First-principles data

DFT-PBEsol gives Si2GeSn (Cm, monoclinic) (+0.5% uniaxial strain along [100]) an atomic volume of 24 Å³/atom. DFT (r2SCAN) predicts that Ta3Nb5N8 (P3m1) (-2.4% biaxial strain in the (0001) plane) has a strain perpendicular to the (0001) plane of 0.893 %. vdW-DF gives AuCuIn2O4 (C2/m, monoclinic) (-1.6% uniaxial strain along [100]) (remark: doubtful) a hole eff. mass (directional harmonic avg.) of 1.214 mₑ. PET-OMAD-S (machine-learned potential) predicts that Sn2CGe (P-4m2, tetragonal) has a lowest zone-centre optic mode frequency (negative when imaginary) of 79.88 1/cm. DFT-PBEsol gives CuS (P42/mmc) an atomic volume of 17 Å³/atom. In the lab, CuS (P63/mmc) shows a volume of 16.82 Å³/atom (55 K, diffraction). DFT-PBEsol predicts that CrTiCN (Cm, monoclinic) (-1.2% biaxial strain in the (001) plane) has a longest Ti bond length in the first coordination shell of 2.099 Å and a strain perpendicular to the (001) plane of 0.716 %. GFN1-xTB (tight binding) predicts that 2H-WSe2 (P63/mmc, hexagonal) (+2.4% biaxial strain in the (0001) plane) has an elastic strain energy of 13.14 meV per atom and an average in-plane stress (σxx + σyy)/2 (tensile > 0) of 4.470 GPa. DFT-PBEsol predicts that La2AlNiO6 (P4/mmm, tetragonal) has an atomic volume of 11 Å³/atom.